A (11-20)-oriented surface of CoNiSn₄ intermetallic (R-3m) (8.7-Å-thick slab) was studied in r²SCAN+rVV10, where its work function equals 4.67 eV.

Within r²SCAN+rVV10, Fe substituting for Ni in hcp Ni (P63/mmc) (1 in 36) is found to have a density of states within about 0.4 eV of the Fermi level of 1.328 states/eV per atom, a spin polarisation near the Fermi level of -77.11 %, a net spin moment of the cell of 26.43 μB and a largest spin moment on one atom of 3.112 μB.

Ba_Y in hexagonal YH₃O₃ (on 1 of 4 sublattice sites) was studied in B3LYP (remark: doubtful: the moment doesn't fit the electron count, so bands are partly filled on this k-mesh), where its calculated widest gap near the Fermi level equals 4.955 eV, its calculated gap between filled and empty levels equals 0.000 eV, its net spin moment of the cell equals 0.750 μB and its largest spin moment on one atom equals 0.045 μB.

the titanium germanide Ti₁₀Ge₇ (P-31m) was studied in HSE03, where its density of states within about 0.4 eV of the Fermi level equals 0.559 states/eV per atom.

The (11-20) surface of Ti4GaC2As (P-6m2) (6.2 Å film) was studied in r2SCAN, where its work function equals 3.57 eV.

Within DD-RSH-CAM, Cd₅Zn₂STe₆ (P1) is found to have a calculated widest gap near the Fermi level of 1.677 eV and a calculated gap between filled and empty levels of 1.677 eV.

Within rVV10, a nanosheet of platinum telluride PtTe₂ (P6₃mc) (layer count 3) (remark: doubtful) is found to have a work function of 4.53 eV. In experiments on PtTe2 (1T, P-3m1), the work function is 4.65 eV (single crystal, (001) face, ultraviolet photoelectron spectroscopy).

the tantalum niobium indium sulfide Ta₂NbIn₂S₆ (C2) was studied in optB88-vdW, where its density of states within about 0.4 eV of the Fermi level equals 0.271 states/eV per atom.

Within TM, a (1 1 0)-oriented surface of copper aluminum germanide CuAlGe (F-43m) (4.1-Å-thick slab) is found to have a density of states within about 0.2 eV of the Fermi level of 0.273 states/eV per atom.

Within PBEsol+SOC, a (1 1 0)-oriented surface of strontium ruthenium oxide Sr₂Ru₃O₈ (C2/m) (5.4-Å-thick slab) (remark: doubtful: it includes the strain energy of another functional's geometry) is found to have a surface energy of 0.82 J/m2.

Within r2SCAN, Ta_Sc in scandium silicide Sc₂Si₃ (Fdd2) (on 1 of 12 sublattice sites) is found to have a lattice constant a of 8.987 Å, a lattice constant b of 13.64 Å, a lattice constant c of 5.307 Å, a mean distance from the doped site to its 9 nearest neighbours of 2.799 Å and a change in volume per atom of -1.481 %.

A (11-20)-oriented surface of magnesium scandium nitride MgSc₂N (P6₃/mmc) (4.8-Å-thick slab) was studied in HSEsol, where its calculated band gap equals 0.00 eV.

Within rev-vdW-DF2, a (0 0 1)-oriented surface of Mg₈AuAl₂ intermetallic (Immm) (7.1-Å-thick slab) is found to have a work function of 4.30 eV.

Within HSE06, the sodium zinc gallium oxide NaZn₂GaO₄ (I-42m) is found to have a volume of 12.4 Å³/atom.

Within MS2, Bi_Pt (next to 3 Se and 3 Te) in a sheet of Pt₃Se₄Te₂ (on 1 of 9 sublattice sites) (remark: doubtful) is found to have an ionization energy of 4.96 eV.

N_S (site 6 of 8) in hafnium zirconium tantalum sulfide Hf₂ZrTaS₈ (Cm) (on 1 of 16 sublattice sites) was studied in rVV10, where its density of states within about 0.4 eV of the Fermi level equals 0.220 states/eV per atom.